Formula & Symmetry & System & Method & Remark & Result & measured \\
\hline
wurtzite aluminum phosphide(101̄0) slab & - & 6.7 Å film & BLYP & - & electron affinity 3.58 eV & - \\
ordered CdS₀.₅Se₀.₅ & Pmn2₁, orthorhombic & - & DFT (LDA) & - & ΔHf -0.60 eV/atom & - \\
WC-type NbN & P-6m2 & (11-20) surface, 4.4 Å film & PET-OMAD-S (machine-learned potential) & - & γ_surf 2.85 J/m2 & - \\
GeBiSbSe4 & - & Sn substituting for Sb in a sheet, 1 in 4 & hybrid DFT (HSE06) & doubtful & M_tot per cell 1 μ_B & - \\
YNbSi₄ & Amm2, orthorhombic & neutral Si-on-Nb antisite, 30-atom cell & DFT-PBE & - & DOS near EF (about ±0.4 eV) 0.310 states/eV per atom & - \\
cadmium chromium selenide & I4₁/amd, tetragonal & Fe substitutional on Cd, 1 in 4 & mBJ & doubtful & calculated largest energy gap near the Fermi level 0.851 eV; calculated occupied-unoccupied gap 0.851 eV & undoped CdCr2Se4 (Fd-3m): band gap 1.16 eV (20 K) \\
CaTi2S4 & P2/m & Pb substituting for Ti (site 2 of 2), 25% Pb & DFT-PBEsol & - & DOS near EF (about ±0.4 eV) 0.417 states/eV per atom & - \\
YNbN₂S(112̄0) slab & P6̄m2, hexagonal & 5.5 Å film & DFT-PBE & doubtful: it includes the strain energy of another functional's geometry & γ_surf 0.81 J/m2 & - \\